DFT results

[BLYP] MgCa2BaSi2O8 in P-3: volume = 13.1 Å³/atom [measured: volume 12.38 Å³/atom (diffraction)]
[PET-OMat-S (machine-learned potential)] Ca3Na3AsSb2 in P-62m: bulk modulus = 34 GPa
[r2SCAN meta-GGA] Ni2CaSiAs in I4mm: resistivity from phonons at 300 K (in the basal plane) = 33.49 μΩ cm, resistivity from phonons at 300 K (along c) = 21.00 μΩ cm, electron-phonon coupling constant λ = 0.443, electrons' mean free path at 300 K = 4.904 nm
[PBEsol+SOC] AlPtPd2 in P4/mmm: density of states within about 0.2 eV of the Fermi level = 0.584 states/eV per atom, mean Fermi velocity = 5.081 10⁵ m/s
[r2SCAN meta-GGA] Rb2NaCaF6 in Fm-3m, at 3 GPa (remark: without LO-TO splitting): highest zone-center phonon = 453 cm-1
[HSE06 hybrid DFT] BiLa4SbO4 in Cmmm: volume = 23.2 Å³/atom
[DFT (PBEsol)] Ga2B3As3Sb2 in Imm2: volume = 18.7 Å³/atom
[rVV10] Sc2S2Se in R-3m: electron effective mass = 0.87 m_e
[DFT (PBEsol)] InSbO3 in R3m (remark: without LO-TO splitting): highest zone-center phonon = 665 cm-1
[HSE06 hybrid DFT] Pb2SeTe in Pmm2: lowest optical phonon at the zone centre (negative if imaginary) = -45.05 cm⁻¹
[HSE06 hybrid DFT] CaMgScWO6 in Cm: density of states within about 0.2 eV of the Fermi level = 0.223 states/eV per atom
[r²SCAN+D3(BJ)-ATM] CuLuO2 in P63/mmc, -1% (10-10) biaxial strain: volume = 14.2 Å³/atom